ordered Zr₀.₅Ti₀.₅N (Cm, monoclinic) by LDA => volume 10.4 Å^3/atom
ordered Ge₀.₅Si₀.₅O₂ (C2, monoclinic), C2 order with 75% unlike pairs by rigid-ion Morse (force field) => volume 17.6 Å^3/atom
rhombohedral WS₂ by LDA => volume 17.1 Å^3/atom; vs measured: volume 17.74 Å³/atom (diffraction)
Ag2ClBr (P4/mmm) by PBE => volume 23.5 Å^3/atom
SrPbCl₄ (R3̄m, rhombohedral), +4.5% uniaxial strain along [11-20] by LDA => volume 27.0 Å^3/atom
SiSn (Pmm2) by PBE => volume 27.8 Å^3/atom
hcp Co by PBEsol => volume 10.3 Å^3/atom; vs measured: volume 11.07 Å³/atom (diffraction)
HfZrGe2O8 (P2), -1% biaxial strain in the (100) plane by PBEsol => volume 12.1 Å^3/atom